Calculated properties

Within SOGGA, a (110)-oriented film of intermetallic Ti2TaBi (ca. 12 Å thick) is found to have a D(E) averaged from about 0.2 eV below to about 0.2 eV above E_F of 0.873 states/eV per atom.
Within GGA-PBEsol, the (010) surface plane of CuInSTe [Cc, No. 9] (film 4.1 angstroms in thickness) is found to have an EA of 3.8 eV.
The (100) surface plane of Ti4Nb2CN5 [C2/m, No. 12] (film 9.1 angstroms in thickness) was studied in r2SCAN+D3(BJ) (remark: doubtful: it includes the strain energy of another functional's geometry), where its surface formation energy equals 3.2 J m⁻².
A 2D sheet of Ga6Te5Se [Cm, No. 8] (2 monolayers) was studied in PBEsol+D3(BJ) (remark: doubtful), where its EA equals 3.5 eV.
The neutral point defect H(i) in La6IrP2Se3 [P-1, No. 2] (supercell size: 36 atoms, reference: pure elements) was studied in r²SCAN, where its defect formation enthalpy ΔH_f equals -0.5 eV.
Within PBEsol+DMFT, a (0001)-oriented film of intermetallic Fe2Co3 (approx. thickness: 8 Å, orientation: {111} (parent cubic basis)) is found to have a largest persistent d-electron local moment in the paramagnet of 2.413 Bohr magnetons and a largest unscreened (instantaneous) d-shell local moment of 2.682 Bohr magnetons.
Within r²SCAN, the (100) surface plane of BaIn2Te4 (barium indium telluride) [P4/nbm, No. 125] (film 12.7 angstroms in thickness) is found to have a calculated energy gap of 1.6 eV.
Within r2SCAN+D3(BJ)-ATM, the (100) surface plane of AgIn2AsSe2 [I-4m2, No. 119] (film 8.5 angstroms in thickness) is found to have an EA of 4.7 eV.
Within GGA-PBEsol, tetragonal calcium titanium oxide perovskite (remark: doubtful) is found to have an electron effective mass of 0.75 m_e.
The (10-11) surface plane of SrMg2As2 (strontium magnesium arsenide) [P-3m1, No. 164] (film 16.9 angstroms in thickness) was studied in BEEF-vdW, where its EA equals 2.7 eV.
The neutral point defect Ag(Cu) in intermetallic Ag4Cu [I4/mmm, No. 139] (25 atoms per supercell) was studied in r2SCAN+SOC, where its D(E) averaged from about 0.4 eV below to about 0.4 eV above E_F equals 0.249 states/eV per atom.
MgAgO2 [Cmmm] was studied in WC, where its D(E) averaged from about 0.4 eV below to about 0.4 eV above E_F equals 0.266 states/eV per atom.
Within DFT-LDA, the point defect Ir(Si) (site 1 of 2) in keatite (silicon dioxide) (site fraction 1/12) (remark: doubtful: the run may have ended in a false, metastable or unconverged electronic or spin state) is found to have a calculated largest spacing between adjacent energy levels near the Fermi level of 1.112 eV and a calculated energy separation between the highest filled and lowest empty states of 0.279 eV. As measured, SiO2 (P3221) has an optical gap of 8.5 eV (the onset of absorption, not the exciton's peak, at 80 K, by optical absorption, on a single crystal).
Within r2SCAN+rVV10, the (10-10) surface plane of intermetallic Co3AuSn2 [P-3m1, No. 164] (film 3.7 angstroms in thickness) (remark: doubtful: it includes the strain energy of another functional's geometry) is found to have a surface formation energy of 1.1 J m⁻².
Within r²SCAN, the point defect Ga(Sn) in intermetallic TaSn2 [I4/mcm, No. 140] (site fraction 1/16) is found to have a D(E) averaged from about 0.4 eV below to about 0.4 eV above E_F of 0.460 states/eV per atom.
The (10-10) surface plane of cobalt monoxide [P6_3mc, No. 186] (film 4.7 angstroms in thickness) was studied in GGA-PBEsol (remark: not the ground state), where its average nearest-neighbour interatomic distance equals 1.807 Å, its height difference between the highest and lowest nuclei in the film equals 3.149 Å and its shortest nearest-neighbor distance equals 1.786 Å.
Within HSE, Ba3Mn2WO9 (barium manganese tungsten oxide) [P-3m1, No. 164] is found to have a highest spin moment of any atom of 3.729 Bohr magnetons.
molybdenum(VI) oxide [P4/nmm, No. 129] was studied in r²SCAN, where its volume equals 14 Å^3/atom. As measured, MoO3 (Pnma) has a volume of 12.68 Å³/atom (293 K, diffraction).
A neutral H interstitial in BaCo2Ga9 [P6/mmm] (24-atom cell) was studied in r²SCAN, where its D(E) averaged from about 0.4 eV below to about 0.4 eV above E_F equals 0.178 states/eV per atom.
Within r²SCAN, the (100) surface plane of intermetallic AgAl [P4/mmm, No. 123] (film 12.8 angstroms in thickness) is found to have an average nearest-neighbour interatomic distance of 2.773 Å, a height difference between the highest and lowest nuclei in the film of 11.27 Å and a shortest nearest-neighbor distance of 2.710 Å.
Within HSE, intermetallic VZn3Ga3 [R-3m, No. 166] is found to have a calculated energy gap of 0.0 eV.
gadolinium sesquichloride [C2/m, No. 12] was studied in HSE, where its calculated largest spacing between adjacent energy levels near the Fermi level equals 0.769 eV, its calculated energy separation between the highest filled and lowest empty states equals 0.769 eV and its highest spin moment of any atom equals 7.040 Bohr magnetons. In the lab, it shows a band gap of 0.85 eV (from slope of log resistivity vs 1/T, resistivity versus temperature). In the lab, Gd2Cl3 (phase not stated) shows an ordered moment of 5.5 μB (single crystal, for Gd, Gd1 site (octahedra bases), not saturated at 14.5 K, neutron diffraction).
The neutral point defect V(Ge) in BaGeP2 [I-42d, No. 122] (supercell size: 32 atoms, reference: pure elements) was studied in HSE (remark: doubtful: it includes the strain energy of another functional's geometry), where its defect formation enthalpy ΔH_f equals 3.7 eV.
Sc2SiGeO7 [P21] was studied in rigid-ion Morse (force field), where its G_VRH equals 72.95 GPa, its aggregate Young's modulus Y (VRH) equals 187.0 GPa, its highest phonon frequency at q = 0 for the cell used in the calculation equals 1076 1/cm, its E_mix (ref. Sc2Si2O7 and Sc2Ge2O7, both P21/c) equals 4.598 meV per atom, its Poisson's ratio (Hill) equals 0.282 and its longitudinal wave speed c_L in a polycrystal equals 7.944 km s⁻¹.
Within HSE, the (110) surface plane of intermetallic Zr4FeCu3 [P4/mmm, No. 123] (film 11.3 angstroms in thickness) is found to have a D(E) averaged from about 0.2 eV below to about 0.2 eV above E_F of 0.548 states/eV per atom, a spin polarisation near the Fermi level of -9.31 % and a highest spin moment of any atom of 2.438 Bohr magnetons.
Within HISS+SOC, the (010) surface plane of AgCdAlTe3 (silver cadmium aluminum telluride) [Cm, No. 8] (film 4.4 angstroms in thickness) is found to have an EA of 3.0 eV.
Within DFT-LDA, Hf2NbTe2 (hafnium niobium telluride) [I4/mmm, No. 139] is found to have a D(E) averaged from about 0.2 eV below to about 0.2 eV above E_F of 0.480 states/eV per atom.
V12AlGaN2 [R-3] was studied in SevenNet-0 (machine-learned potential), where its E_mix (ref. V6GaN and V6AlN, both R-3) equals -1.924 meV per atom.
The (110) surface of LaY4Au5 [P4/mmm] (10.0 Å film) was studied in r²SCAN, where its work function equals 3.2 eV.
Within GAM, the neutral point defect Au(Ni) in intermetallic MgNiAu6 [P4/mmm, No. 123] (32 atoms per supercell) is found to have a D(E) averaged from about 0.4 eV below to about 0.4 eV above E_F of 0.402 states/eV per atom.
palladium [Fm-3m, No. 225] was studied in HSE, where its D(E) averaged from about 0.4 eV below to about 0.4 eV above E_F equals 1.414 states/eV per atom.
Within r²SCAN, intermetallic HfFeNi4 [R3m, No. 160] is found to have a bulk modulus B_0 of 192 GPa.